DFT results

crystal & symmetry & system & functional & remark & result & experimental value \\
\hline
rhombohedral Cu1 La1 Se1 Te1 & R$\bar{3}$m, #166 & - & PBEsol & - & lattice constant a 4.604 Å; lattice constant c 34.10 Å; density 6.511 g/cm³; mean distance to the nearest neighbour 2.760 Å & - \\
La2FeAlO6 & I4/m & -1.5% biaxial strain in the (001) plane & HSE06 & not the ground state & lattice constant a 5.349 Å; lattice constant c 7.851 Å; density 6.752 g/cm³; mean distance to the nearest neighbour 2.016 Å; shortest distance from Fe to its first shell of neighbours 1.975 Å; longest distance from Fe to its first shell of neighbours 2.012 Å & - \\
Li2AlO2F & P-3m1 & - & r2SCAN & - & lattice constant a 2.798 Å; lattice constant c 7.010 Å; density 3.209 g/cm³; mean distance to the nearest neighbour 1.943 Å & - \\
10H-ZnS & P63mc & -2.4% biaxial strain in the (0001) plane & r2SCAN & - & lattice constant a 3.718 Å; lattice constant c 31.61 Å; density 4.275 g/cm³; mean distance to the nearest neighbour 2.305 Å; shortest distance from S to its first shell of neighbours 2.304 Å; longest distance from S to its first shell of neighbours 2.326 Å & unstrained ZnS (10-layer polytype, P63mc): a = 3.824, c = 31.2 Å (diffraction); unstrained ZnS (phase not stated): density = 3980 kg/m³ (298 K) \\
tetragonal Cd5 Ni4 Pd2 Zn1 & I4/mmm, #139 & at 1.5 GPa & r2SCAN & - & lattice constant a 4.181 Å; lattice constant c 20.25 Å; density 10.09 g/cm³; mean distance to the nearest neighbour 2.647 Å; shortest distance from Cd to its first shell of neighbours 2.563 Å; longest distance from Cd to its first shell of neighbours 3.192 Å & - \\
trigonal As2 Ca1 Cd2 & P$\bar{3}$m1, #164 & - & PBEsol & - & lattice constant a 4.378 Å; lattice constant c 7.082 Å; density 5.858 g/cm³; mean distance to the nearest neighbour 2.761 Å & a = 4.391, c = 7.184 Å (diffraction), density = 5.74 g/cm³ (CaAl2Si2 type, X-ray density, X-ray diffraction) \\
orthorhombic Ge3 Y1 & Cmcm, #63 & - & PBEsol & - & lattice constant a 3.990 Å; lattice constant b 20.71 Å; lattice constant c 3.876 Å; density 6.362 g/cm³; mean distance to the nearest neighbour 2.603 Å; shortest distance from Y to its first shell of neighbours 2.920 Å & - \\
tetragonal Al4 Ru5 W1 & P4/mmm, #123 & - & r2SCAN & - & lattice constant a 3.002 Å; lattice constant c 15.10 Å; density 9.732 g/cm³; mean distance to the nearest neighbour 2.585 Å & - \\
trigonal Cd1 Mg1 O3 Zn1 & P$\bar{3}$m1, #164 & -1% uniaxial strain along [0001] & r2SCAN & - & lattice constant a 3.105 Å; lattice constant c 15.25 Å; density 6.526 g/cm³; mean distance to the nearest neighbour 2.164 Å; shortest distance from Mg to its first shell of neighbours 2.125 Å; longest distance from Mg to its first shell of neighbours 2.134 Å & - \\
trigonal Ga4 Se1 Te3 & P3m1, #156 & - & HSE06+D3 & - & lattice constant a 4.002 Å; lattice constant c 16.95 Å; density 5.230 g/cm³; mean distance to the nearest neighbour 2.531 Å; shortest distance from Se to its first shell of neighbours 2.536 Å; longest distance from Se to its first shell of neighbours 2.536 Å & - \\
orthorhombic Ta1 W3 & Immm, #71 & - & r2SCAN & - & lattice constant a 3.196 Å; lattice constant b 4.516 Å; lattice constant c 9.049 Å; density 18.63 g/cm³; mean distance to the nearest neighbour 2.750 Å & - \\
GaSnSe3 & P-31m & +1.5% biaxial strain in the (0001) plane & r2SCAN+D3(BJ) & - & lattice constant a 6.701 Å; lattice constant c 6.793 Å; density 5.347 g/cm³; mean distance to the nearest neighbour 2.588 Å; shortest distance from Se to its first shell of neighbours 2.568 Å; longest distance from Se to its first shell of neighbours 2.667 Å & - \\
ilmenite cadmium metastannate & - & - & r2SCAN & - & lattice constant a 5.476 Å; lattice constant c 15.02 Å; density 7.129 g/cm³; mean distance to the nearest neighbour 2.087 Å; shortest distance from Sn to another atom 2.051 Å & a = 5.453, c = 14.96 Å; CdSnO3 (perovskite type, Pnma): density = 7.615 g/cm³ (X-ray cell volume) \\
trigonal Cd1 Hg1 S2 & P3m1, #156 & - & PBEsol & - & lattice constant a 4.150 Å; lattice constant c 6.751 Å; density 6.220 g/cm³; mean distance to the nearest neighbour 2.534 Å; shortest distance from S to its first shell of neighbours 2.528 Å; longest distance from S to its first shell of neighbours 2.552 Å & - \\
ScGa2 & Cmcm & - & PBEsol & - & lattice constant a 4.203 Å; lattice constant b 13.77 Å; lattice constant c 3.700 Å; density 5.721 g/cm³; mean distance to the nearest neighbour 2.764 Å & - \\
orthorhombic Cu$_2$GeTe$_3$ (copper germanium telluride) & Imm2, #44 & -2.25% uniaxial strain along [001] & r2SCAN & - & lattice constant a 4.336 Å; lattice constant b 12.72 Å; lattice constant c 5.798 Å; density 6.048 g/cm³; mean distance to the nearest neighbour 2.562 Å; shortest distance from Ge to its first shell of neighbours 2.613 Å & Cu2GeTe3 (Imm2): a = 4.212 Å (X-ray powder diffraction, on the paper's own axes); unstrained Cu2GeTe3 (phase not stated): density = 5.92 g/cm³ \\
Cd5Se3Te2 & R3m & - & HSE06 & - & lattice constant a 4.463 Å; lattice constant c 54.70 Å; density 5.566 g/cm³; mean distance to the nearest neighbour 2.694 Å; shortest distance from Se to its first shell of neighbours 2.655 Å; longest distance from Se to its first shell of neighbours 2.701 Å & - \\
rocksalt indium nitride & Fm$\bar{3}$m, #225 & +1% uniaxial strain along [111] & HSE06 & - & lattice constant a 4.648 Å; density 8.523 g/cm³; mean distance to the nearest neighbour 2.324 Å; shortest distance from N to its first shell of neighbours 2.324 Å; longest distance from N to its first shell of neighbours 2.324 Å; mean transverse strain -0.201 % & unstrained InN (hexagonal, P63mc): density = 6.88 g/cm³ (298 K) \\
orthorhombic Ga1 N4 Sc2 Y1 & Cmmm, #65 & -2.4% biaxial strain in the (001) plane & r2SCAN & - & lattice constant a 6.186 Å; lattice constant b 9.056 Å; lattice constant c 3.252 Å; density 5.552 g/cm³; mean distance to the nearest neighbour 2.219 Å; shortest distance from Ga to its first shell of neighbours 2.172 Å & - \\
orthorhombic Li$_2$SiO$_3$ (lithium metasilicate) & Cmc2$_1$, #36 & - & r2SCAN & - & lattice constant a 9.354 Å; lattice constant b 5.354 Å; lattice constant c 4.654 Å; density 2.564 g/cm³; mean distance to the nearest neighbour 1.718 Å & a = 9.36, b = 5.395, c = 4.675 Å (diffraction, on the paper's own axes), density = 2.52 g/cm³ (298 K) \\
rhombohedral Al4 Pt2 Ru1 & R$\bar{3}$m, #166 & +1% uniaxial strain along [0001] & r2SCAN & - & lattice constant a 4.202 Å; lattice constant c 20.80 Å; density 9.382 g/cm³; mean distance to the nearest neighbour 2.550 Å; shortest distance from Ru to its first shell of neighbours 2.593 Å; longest distance from Ru to its first shell of neighbours 2.982 Å & - \\
tetragonal Al3 Rh4 Ti1 & P4/mmm, #123 & - & r2SCAN & - & lattice constant a 4.249 Å; lattice constant c 6.030 Å; density 8.242 g/cm³; mean distance to the nearest neighbour 2.600 Å & - \\
YScInAl & P4mm & - & r2SCAN & - & lattice constant a 3.560 Å; lattice constant c 7.195 Å; density 5.019 g/cm³; mean distance to the nearest neighbour 3.030 Å & - \\
trigonal Al3 As1 Sb2 & P3m1, #156 & - & r2SCAN & - & lattice constant a 4.255 Å; lattice constant c 10.43 Å; density 4.054 g/cm³; mean distance to the nearest neighbour 2.566 Å; shortest distance from Sb to its first shell of neighbours 2.634 Å; longest distance from Sb to its first shell of neighbours 2.671 Å & - \\